Formula & Space group & Case & Method & Remark & Result & measured \\
\hline
tetragonal AuAlS$_2$ & I-42d & - & r2SCAN meta-GGA & - & hole effective mass (harmonic mean over directions) 0.769 m₀ & - \\
β-iron disilicide & - & - & CHGNet 0.3.0+D3(BJ) (machine-learned potential) & - & average volume per atom 12.0 Å3/atom & volume = 12.54 Å³/atom (diffraction) \\
cubic TiVFeCo & F-43m & - & MACE-MPA-0 (machine-learned potential) & - & average volume per atom 12.5 Å3/atom & - \\
orthorhombic indium antimonide & Pmna & +3% strain along the [001] axis, no transverse cell relaxation & DFT-LDA & - & calculated electronic band gap 0.00 eV & unstrained InSb (zincblende, F-43m): band gap = 0.17 eV (300 K) \\
tetragonal niobium monoxide & I-4m2 & - & BEEF-vdW & - & formation energy per atom -1.49 eV per atom & NbO (Pm-3m): formation enthalpy = -419.7 kJ/mol (298 K, Kubaschewski thermochemical tables) \\
ZrIrSi & Pnma & - & MACE-MPA-0 (machine-learned potential) & - & bulk modulus 191 GPa & - \\
orthorhombic In$_4$SiS$_3$ & Fmmm & - & r2SCAN meta-GGA & - & a-axis length 7.901 angstrom; lattice parameter b 7.902 angstrom; unit-cell parameter c 11.18 angstrom; mass density 5.554 g/cm^3; mean nearest-neighbour (NN) spacing 2.771 angstrom & - \\
monoclinic SrCaP$_4$O$_8$ & Cm & - & r2SCAN+D3(BJ) & - & hole effective mass (harmonic mean over directions) 1.199 m₀; median energy of optical excitations 8.436 eV & - \\
trigonal CaCu$_2$Te$_2$ & P-3m1 & - & LDA+U & - & calculated electronic band gap 1.18 eV & - \\
tetragonal Ti$_2$FeCu & P4/mmm & - & MACE-MPA-0 (machine-learned potential) & - & formation energy per atom -0.21 eV per atom & - \\
Ag2CuInS4 & Fmm2 & - & r2SCAN meta-GGA & - & mass density 4.948 g/cm^3; mean nearest-neighbour (NN) spacing 2.345 angstrom & - \\
cubic Tl$_2$AgRhCl$_6$ & Fm-3m & - & optB86b-vdW & - & hole effective mass (harmonic mean over directions) 5.539 m₀ & - \\
CrGa2O8Te & Cmmm & (001) biaxial strain, ε_∥ = +2.4%, ε_⊥ = 0 & r2SCAN meta-GGA & - & mean nearest-neighbour (NN) spacing 1.937 angstrom; shortest Ga–X distance (X in the first shell) 1.967 angstrom; first-shell Ga bond distance (max.) 2.082 angstrom & - \\
tetragonal YGa$_3$ & I4/mmm & - & r2SCAN meta-GGA & - & average volume per atom 19.5 Å3/atom & - \\
WBaPO6 & P312, #149 & - & DFT (PBEsol) & - & calculated electronic band gap 0.00 eV & - \\
triclinic C$_{14}$H$_{16}$Cl$_2$N$_2$O$_6$ & P-1 & (100) in-plane biaxial strain of -2.4% & r2SCAN+D4 & doubtful & electron effective mass m* 7.02 m₀ & - \\